1. Sc2Fe2Ge2C (space group C2/m): r2SCAN meta-GGA maximum local spin magnetic moment μ_spin within a sphere 2.17 Bohr magnetons
2. NaCeTe2 (space group R-3m): r2SCAN+rVV10 maximum local spin magnetic moment μ_spin within a sphere 1.04 Bohr magnetons
3. CoMoTeO6 (space group P2_12_12): r2SCAN+U+rVV10 maximum local spin magnetic moment μ_spin within a sphere 2.61 Bohr magnetons, mean spin-splitting energy over the uppermost 1 eV of the occupied bands 0.028 eV, average spin splitting in the lowest 1 eV of unoccupied states 0.015 eV, energy difference E_non-AM − E_AM between the most stable non-altermagnetic and altermagnetic orders 0.0 meV per magnetic atom [lab value: ordered moment = 3.13 μB (for Co, 10 K, powder neutron diffraction)]
4. V3S5 (space group P1): r2SCAN meta-GGA maximum local spin magnetic moment μ_spin within a sphere 1.86 Bohr magnetons
5. Fe(N2H5)2(SO4)2 (space group P-1): r2SCAN+U+rVV10 maximum local spin magnetic moment μ_spin within a sphere 3.49 Bohr magnetons
6. TaFe2Pd9 (space group P4/mmm): r2SCAN meta-GGA maximum local spin magnetic moment μ_spin within a sphere 3.64 Bohr magnetons
7. Ti3AuZn2 (space group P4/mmm): r2SCAN meta-GGA maximum local spin magnetic moment μ_spin within a sphere 0.79 Bohr magnetons
8. Cr5Rh6Sb (space group C2/m): r2SCAN meta-GGA maximum local spin magnetic moment μ_spin within a sphere 2.97 Bohr magnetons
9. Cu2PtO5 (space group C2/c): r2SCAN+U maximum local spin magnetic moment μ_spin within a sphere 0.87 Bohr magnetons, energy difference E_non-AM − E_AM between the most stable non-altermagnetic and altermagnetic orders -51 meV per magnetic atom
10. TaV4Al3 (space group Pmmm): r2SCAN meta-GGA maximum local spin magnetic moment μ_spin within a sphere 1.44 Bohr magnetons
11. ZnFe2Cl8 (space group C2/m): r2SCAN+U+rVV10 maximum local spin magnetic moment μ_spin within a sphere 3.85 Bohr magnetons
12. Cu3O4 (space group Ibam): r2SCAN meta-GGA maximum local spin magnetic moment μ_spin within a sphere 0.93 Bohr magnetons, energy difference E_non-AM − E_AM between the most stable non-altermagnetic and altermagnetic orders -66 meV per magnetic atom
13. MoMnRuAl (space group F-43m): r2SCAN meta-GGA maximum local spin magnetic moment μ_spin within a sphere 3.30 Bohr magnetons
14. V3Fe2Al2 (space group R-3m): r2SCAN meta-GGA maximum local spin magnetic moment μ_spin within a sphere 1.65 Bohr magnetons
15. KCdRuCl6 (space group P312): r2SCAN+rVV10 maximum local spin magnetic moment μ_spin within a sphere 0.73 Bohr magnetons
16. CrF3 (space group R-3c): r2SCAN+U maximum local spin magnetic moment μ_spin within a sphere 2.40 Bohr magnetons, mean spin-splitting energy over the uppermost 1 eV of the occupied bands 0.015 eV, average spin splitting in the lowest 1 eV of unoccupied states 0.006 eV, energy difference E_non-AM − E_AM between the most stable non-altermagnetic and altermagnetic orders 2.7 meV per magnetic atom [lab value: ordered moment = 3 μB (rhombohedral VF3 type, for Cr, neutron diffraction)]